Simulation summary

klockmannite copper(II) selenide ((0001)-plane biaxial strain: +1%) was studied in PET-MAD-S 1.6 (machine-learned potential), where its E_strained − E_unstrained equals 2.259 meV/atom and its mean in-plane normal stress in the tension-positive convention equals 1.780 GPa.
Within rev-vdW-DF2, hexagonal HfSSe [P63mc, hexagonal] (pressure: 1 GPa) is found to have an atomic volume of 22.6 A^3/atom.
trigonal HgMgO2 [P3m1, trigonal] was studied in SevenNet-l3i5 (machine-learned potential), where its VRH shear modulus G equals 27.11 GPa, its Young's modulus (Voigt–Reuss–Hill average) equals 74.21 GPa, its single-crystal elastic constant C11 equals 125.0 GPa, its single-crystal elastic constant C12 equals 74.00 GPa, its single-crystal elastic constant C13 equals 69.48 GPa and its single-crystal elastic constant C33 equals 180.3 GPa.
tetragonal Zn2Mg6PN [P4/mmm, tetragonal] was studied in PET-OMat-S (machine-learned potential), where its VRH shear modulus G equals 24.80 GPa, its Young's modulus (Voigt–Reuss–Hill average) equals 63.86 GPa, its single-crystal elastic constant C11 equals 101.0 GPa, its single-crystal elastic constant C12 equals 23.64 GPa, its single-crystal elastic constant C13 equals 23.53 GPa and its single-crystal elastic constant C33 equals 107.2 GPa.
Within PBE, rhombohedral RuMnO3 [R3c, rhombohedral] (+2% biaxial (0001) strain at constant perpendicular cell length) is found to have a magnetic moment per atom of 0.60 μ_B/atom.
Within r2SCAN, cubic cesium lead bromide is found to have an E_form of -1.59 eV per atom.
Within PBE, westerveldite (iron arsenide) ((010)-plane biaxial strain: -2.4%) (remark: doubtful) is found to have a density of states within about 0.2 eV of the Fermi energy of 0.487 states/eV per atom and an E_strained − E_unstrained of 13.88 meV/atom.
Within BLYP, trigonal Cu2SSe [P3m1, trigonal] (-2.25% biaxial (0001) strain at constant perpendicular cell length) is found to have a density of states within about 0.4 eV of the Fermi energy of 0.374 states/eV per atom, an E_strained − E_unstrained of 9.340 meV/atom and a mean in-plane normal stress in the tension-positive convention of -3.416 GPa.
Within LDA, monoclinic Cu2RuNiCo4 [P2/m, monoclinic] is found to have an atomic volume of 10.7 A^3/atom.
monoclinic VTi3O8 [C2/m, monoclinic] was studied in PBEsol, where its smallest first-neighbour distance of titanium equals 1.927 angstrom and its largest Ti–ligand distance in the first coordination shell equals 1.979 angstrom.
Within MACE-MPA-0+D3(BJ) (machine-learned potential), orthorhombic beryllium bromide [Ibam, orthorhombic] is found to have a minimum optical phonon frequency ω_min at the Γ point (imaginary modes negative) of 51.39 1/cm.
monoclinic AlGa2Sc3N6 [Cm, monoclinic] was studied in LDA, where its calculated E_gap equals 2.18 eV.
Within PBE, cubic Co16Ta6GeSi6 [Fm-3m, cubic] is found to have an a of 11.19 angstrom.
Within r2SCAN, orthorhombic V6BC3 [Amm2, orthorhombic] (cell parameters taken from Nb6BC3) is found to have an avg. NN distance r_NN of 2.147 angstrom and an average V-site bond length (first coordination sphere) of 2.574 angstrom.
SiGe [Cm] (-1.6% biaxial strain in the (001) plane) was studied in GFN1-xTB (tight binding), where its calculated E_gap equals 0.21 eV. Experimentally, Si0.5Ge0.5 (alloy, amorphous) has an optical gap of 1.45 eV (film, hydrogenated a-Si,Ge:H, about 50 at.% Ge, glow discharge, Tauc plot).
Within PBEsol, monoclinic Nb2TaP3 [Cm, monoclinic] (under +3% shear between [001] and [010]) is found to have an E_strained − E_unstrained of 8.927 meV/atom and a shear stress of 6.122 GPa.
Within LDA, cubic BaZrO3 [Pm-3m] (+1.2% uniaxial strain along [111]) is found to have an atomic volume of 14.4 A^3/atom. As measured, unstrained BaZrO3 (Pm-3m) has a volume of 14.73 Å³/atom (diffraction).
Within PBE, rock-salt strontium telluride ((001)-plane biaxial strain: +1.6%) is found to have an atomic volume of 38.7 A^3/atom.
Within HSE03, a sheet of BiTeI (+2% biaxial strain in its plane) is found to have a calculated direct band gap of 2.234 eV.
Within WC, α-quartz silica is found to have a calculated direct band gap of 5.999 eV. When SiO2 (P42/mnm) is measured, the optical gap is 8.75 eV (single crystal, 290 K, optical absorption threshold).
tetragonal Al3YLa2O9 [P4/mmm, tetragonal] (+1.5% biaxial (001) strain at constant perpendicular cell length) was studied in r2SCAN, where its avg. NN distance r_NN equals 2.041 angstrom, its smallest first-neighbour distance of yttrium equals 2.625 angstrom and its largest Y–ligand distance in the first coordination shell equals 2.693 angstrom.
Within PET-MAD-S 1.6+D3(BJ) (machine-learned potential), GeSiO4 [Cmmm] (+0.75% uniaxial strain along [100]) is found to have an E_strained − E_unstrained of 0.748 meV/atom and a uniaxial stress (+ tensile, − compressive) of 3.707 GPa.
Ti6CN5 [P2/m] (+1.6% biaxial strain in the (001) plane) was studied in CHGNet 0.3.0 (machine-learned potential), where its atomic volume equals 9.8 A^3/atom.
Within LDA, monoclinic CoMnB2 [P21/m, monoclinic] (remark: doubtful: it includes the strain energy of another functional's geometry) is found to have an E_form of -0.49 eV per atom.